DFT results

DFT (PBEsol) gives rhombohedral zinc hafnium oxide (ZnHfO₃) in R3c (remark: doubtful) a K0 of 188 GPa.
DFT (r2SCAN) predicts that tetragonal intermetallic CrRh₂ in I4/mmm has a DOS near EF (about ±0.2 eV) of 0.938 states/eV per atom, an average electron speed at the Fermi level of 4.583 10⁵ m/s, a Hill-averaged shear modulus GH of 141.9 GPa, a Young's modulus E in the Hill approximation of 363.1 GPa, an elastic constant C11 of 530.5 GPa and an elastic constant C12 of 107.4 GPa.
PET-MAD-S 1.6 (machine-learned potential) gives monoclinic In₂AlAsN₄ in Pm an average volume per atom of 14.0 Å³ per atom.
PET-MAD-S 1.6 (machine-learned potential) gives La4Zn3 in R-3 an elastic constant C44 of 10.40 GPa, a Poisson's ratio νH in the Hill approximation of 0.374, an isotropic aggregate VP of 2.837 km s⁻¹, a polycrystalline transverse sound velocity of 1.273 km s⁻¹ and an elastic-constant Debye temperature TD of 142.3 K.
hybrid DFT (HSE06) gives orthorhombic intermetallic TaVW₆ in Cmmm a Hill-averaged shear modulus GH of 133.4 GPa, a Young's modulus E in the Hill approximation of 348.6 GPa, a Poisson's ratio νH in the Hill approximation of 0.306, an isotropic aggregate VP of 5.204 km s⁻¹, a polycrystalline transverse sound velocity of 2.749 km s⁻¹ and an elastic-constant Debye temperature TD of 365.5 K.
vdW-DF-cx predicts that V2AlC in R3m (remark: doubtful: it includes the strain energy of another functional's geometry) has a structural energy difference relative to the P63/mmc form of 12.76 meV/atom.
r2SCAN+D4 predicts that monoclinic C₅H₄O₃ in P2₁/c (remark: doubtful) has a hole effective mass mh* harmonically averaged over directions of 9.110 m0.
HSE06@PBE predicts that K2PtBr6 in P4/mnc (+1.5% biaxial strain in the (001) plane) has a calculated lowest direct band-gap energy E_dir of 2.339 eV.
PET-OMAD-S (machine-learned potential) predicts that monoclinic zinc cadmium tin oxide (ZnCdSn₄O₆) in Pm (at 2.5 GPa) has an average volume per atom of 15.9 Å³ per atom.
MS-B86bl predicts that tetragonal lead zinc selenide (PbZnSe₂) in P4/mmm has a formation energy from the elements of -0.23 eV atom⁻¹.
vdW-DF3-opt2 predicts that tetragonal ordered Mg₀.₅Zn₀.₅S in P4̄m2 ((001) biaxial strain, ε∥ = +1.5%, ε⊥ = 0) has a calculated lowest direct band-gap energy E_dir of 2.328 eV.
DFT (PBEsol) predicts that Ca2Au3Ga in R-3m has an elastic constant C33 of 141.4 GPa, an elastic constant C44 of 28.00 GPa, a Poisson's ratio νH in the Hill approximation of 0.346, an isotropic aggregate VP of 3.528 km s⁻¹, a polycrystalline transverse sound velocity of 1.714 km s⁻¹ and an elastic-constant Debye temperature TD of 210.7 K.
PBEsol+SOC gives monoclinic rubidium cobalt oxide (RbCo₃O₆) in C2/m a DOS near EF (about ±0.2 eV) of 0.676 states/eV per atom, a maximum spin magnetic moment on a single atom of 0.541 Bohr magnetons and a maximum on-site orbital magnetic moment (absolute value) of 0.066 Bohr magnetons.
DFT (PBEsol) gives CuInSn2O6 in R3 an average volume per atom of 12.3 Å³ per atom.
DFT (PBEsol) predicts that tetragonal intermetallic Sc₃Rh₂Pt in P4/mmm (-1% isotropic strain within the (001) plane) (remark: doubtful: the k-mesh, or the interpolation on it, may be too coarse) has an average volume per atom of 16.4 Å³ per atom.
HSE06+D3 gives triclinic C₈H₇ClO₂Ru in P1̄ a unit cell dimension a of 6.851 Å, a length of lattice vector b of 7.665 Å, a unit-cell edge length c of 9.500 Å, a theoretical density of 1.980 g cm⁻³, a nearest-neighbor distance averaged over all atoms of 1.224 Å and a shortest C–neighbor distance in the first coordination shell of 1.077 Å.
SevenNet-l3i5 (machine-learned potential) gives SrAl2As2 in R-3m a Hill-averaged shear modulus GH of 25.00 GPa, a Young's modulus E in the Hill approximation of 64.70 GPa, an elastic constant C11 of 99.28 GPa, an elastic constant C12 of 35.07 GPa, an elastic constant C13 of 32.07 GPa and an elastic constant C33 of 77.89 GPa.
PET-MAD-S 1.6 (machine-learned potential) predicts that Pd2Pt6Ga in Imm2 has a lowest zone-center optical phonon frequency (negative if imaginary) of 83.17 cm-1.
PBEsol+SOC predicts that Heusler Co₂FeSi has a net magnetic moment μ of 1.29 μ_B/atom. Experimentally, it has a saturation moment per atom of 1.492 μB (L2_1 Heusler, 5 K, SQUID magnetometry).
PBEsol+DMFT predicts that tetragonal intermetallic Ti₄FeAu in P4/mmm has a largest screened d-shell local moment in the paramagnetic phase of 0.163 Bohr magnetons, a largest instantaneous d-shell magnetic moment of 1.674 Bohr magnetons and a quasiparticle mass enhancement 1/Z of 1.208.
SG4 predicts that monoclinic ordered GeSe₀.₂₅Te₀.₇₅ in Cm has an elastic-constant Debye temperature TD of 272.2 K.
MACE-MPA-0 (machine-learned potential) gives triclinic intermetallic Sc₁₀MnRu in P1̄ (remark: without LO-TO splitting) a maximum zone-center phonon frequency (no LO-TO splitting) of 228 cm-1.
DFT (PBEsol) gives rhombohedral In₄BNP₄ in R3m an average volume per atom of 20.4 Å³ per atom.
GFN1-xTB (tight binding) predicts that orthorhombic gallium aluminum arsenide (GaAl₅As₆) in Pmm2 (at 1 GPa) has an average volume per atom of 21.7 Å³ per atom.
SCAN+rVV10 gives Ba4Zr3O10 in I4/mmm (remark: doubtful: it includes the strain energy of another functional's geometry) a formation energy from the elements of -3.65 eV atom⁻¹.
GW (G0W0@PBE) predicts that cubic BaTiO₃ in Pm3̄m has a calculated E_gap of 3.00 eV. Experiment gives BaTiO3 (Pm-3m) a band gap of 3.41 eV (thermal gap from high-temperature equilibrium conductivity (above 600 C), conductivity minimum vs PO2).
MACE-MPA-0 (machine-learned potential) predicts that triclinic cesium cadmium lead oxide (Cs₂CdPbO₄) in P1 has a polycrystalline transverse sound velocity of 1.911 km s⁻¹ and an elastic-constant Debye temperature TD of 239.7 K.
HSE12s predicts that hexagonal sodium beryllium arsenide (NaBeAs) in P6₃/mmc (+1% isotropic strain within the (101̄0) plane) has a calculated E_gap of 1.93 eV.
PBEsol+SOC predicts that tetragonal intermetallic MoRh in P4/mmm (-2.4% isotropic strain within the (001) plane) has a DOS near EF (about ±0.2 eV) of 0.583 states/eV per atom and an average electron speed at the Fermi level of 6.877 10⁵ m/s.
PET-OMat-S (machine-learned potential) predicts that cubic intermetallic YMnNi₄ in F4̄3m has an average volume per atom of 13.8 Å³ per atom.
HSE06+D3 gives monoclinic Sb₂OS₂ in C2/m a calculated E_gap of 1.90 eV.
PET-OMat-S (machine-learned potential) gives trigonal NbV₃CN₃ in P3m1 a Hill-averaged shear modulus GH of 196.0 GPa, a Young's modulus E in the Hill approximation of 485.4 GPa, an elastic constant C11 of 537.6 GPa, an elastic constant C12 of 138.8 GPa, an elastic constant C13 of 193.9 GPa and an elastic constant C33 of 683.5 GPa.